DFT results

Y<sub>2</sub>O<sub>3</sub> (yttrium oxide) (space group R-3c) was studied in HSE06, where its computed min. direct gap equals 6.16 eV and its computed E<sub>gap</sub> with SO coupling equals 6.05 eV. Measurements on Y2O3 (Ia-3) find a band gap of 5.6 eV (approximate) and an optical gap of 5.61 eV (polycrystal, Tauc analysis of the UV absorption edge). In<sub>2</sub>Mg<sub>3</sub>S<sub>6</sub> (space group C2/m) was studied in HSE06, where its computed min. direct gap equals 2.65 eV, its computed E<sub>gap</sub> with SO coupling equals 2.28 eV, its density equals 3.71 g cm⁻³ and its ΔE vs. competing phases equals 75 meV per atom. Within HSE06, benitoite-type TiBaSi<sub>3</sub>O<sub>9</sub> is found to have a computed min. direct gap of 5.06 eV. Within r2SCAN+rVV10, Cd<sub>2</sub>GeSe<sub>4</sub> (space group I-4) is found to have a computed min. direct gap of 1.42 eV. Within HSE06, Nb<sub>2</sub>NiMg<sub>2</sub>O<sub>8</sub> (space group C2/c) is found to have a computed min. direct gap of 4.74 eV. Within HSE06, GaCa<sub>2</sub>GeN (space group P2<sub>1</sub>/m) is found to have a computed min. direct gap of 1.29 eV. Within HSE06, Ga<sub>2</sub>SiO<sub>5</sub> (space group Pnnm) is found to have a computed min. direct gap of 5.40 eV. Within HSE06, SrIn<sub>2</sub>O<sub>4</sub> (strontium indate) (space group Pnma) is found to have a computed min. direct gap of 3.52 eV and a computed E<sub>gap</sub> with SO coupling of 3.46 eV. When SrIn2O4 (Pnma) is measured, the band gap is 3.6 eV (tunnel structure). Within HSE06, ordered Mg<sub>0.75</sub>Cd<sub>0.25</sub>O (space group Pmn2<sub>1</sub>) is found to have a computed min. direct gap of 3.87 eV. Within HSEsol, ordered In<sub>0.25</sub>Al<sub>0.75</sub>Sb (space group P-43m) is found to have a computed min. direct gap of 1.47 eV, a computed E<sub>gap</sub> with SO coupling of 1.23 eV, a density of 4.73 g cm⁻³ and a ΔE vs. competing phases of 6 meV per atom. Within HSE06, Ca<sub>2</sub>B<sub>2</sub>O<sub>5</sub> (calcium pyroborate) (space group P2<sub>1</sub>/c) is found to have a computed min. direct gap of 6.64 eV. cubic potassium hexahydridosilicate (space group Fm-3m) was studied in HSE06, where its computed min. direct gap equals 3.61 eV.